DFT results

Task: estimate the r²SCAN result for Li3Al (space group Fm-3m).
Answer: volume per atom 17.0 A^3/atom

Task: estimate the r²SCAN+rVV10 result for ScSb₂S₄I (space group C2/m, No. 12) (spin-restricted).
Answer: volume per atom 25.9 A^3/atom

Task: estimate the r²SCAN+D4 result for Cu₄SI₂ (space group C2, No. 5).
Answer: volume per atom 21.9 A^3/atom

Q: What does r²SCAN give for BaCaSiO₄ (space group P3m1, No. 156)?
A: The volume per atom is 14.6 A^3/atom.
When BaCaSiO4 (P63mc) is measured, the volume is 13.17 Å³/atom (diffraction).

Q: What does r²SCAN+rVV10 give for Cs₂NiTe₄ (space group Cmcm, No. 63)?
A: The volume per atom is 40.0 A^3/atom.

Q: What does r²SCAN+rVV10 give for CdBr₂ (space group P3̄m1, No. 164)?
A: The volume per atom is 28.7 A^3/atom.

Q: What does optB86b-vdW give for NbSe₂Br₂ (space group C2/m, No. 12)?
A: The volume per atom is 25.6 A^3/atom.
In the lab, it shows a volume of 25.58 Å³/atom (293 K, diffraction).

Q: What does r²SCAN give for RbAg₇S₄ (space group P4/n, No. 85)?
A: The volume per atom is 21.5 A^3/atom.
Experimentally, it has a volume of 21.46 Å³/atom (diffraction).

Task: estimate the r²SCAN result for BaCdGe (space group P63/mmc).
Answer: volume per atom 30.6 A^3/atom
When BaCdGe (P63/mmc) is measured, the volume is 29.99 Å³/atom (diffraction).

Q: What does r²SCAN give for Cs2RbK(O2)2 (space group P-6m2)?
A: The volume per atom is 22.6 A^3/atom.

Q: What does r²SCAN give for CsGaO₂ (space group Fd3̄m, No. 227)?
A: The volume per atom is 18.6 A^3/atom.

Q: What does r²SCAN give for Pd₄As (space group P4̄2₁c, No. 114)?
A: The volume per atom is 15.5 A^3/atom.